Computed values

With PBE, we obtain for face-centered cubic nickel a volume of 10.9 Å3/atom. As measured, Ni (Fm-3m) has a volume of 10.94 Å³/atom (diffraction).
Calculations on ordered ZnS0.5Se0.5 in R3m, #160 (pressure: 3 GPa) with PBE+D3 yield an electron effective mass of 0.15 mₑ.
With PET-OMat-S (machine-learned potential), we obtain for SnGeSiS6 in Cc, #9 a volume of 25.8 Å3/atom.
With r2SCAN, we obtain for silver sulfide bromide in R32, #155 a volume of 22.9 Å3/atom.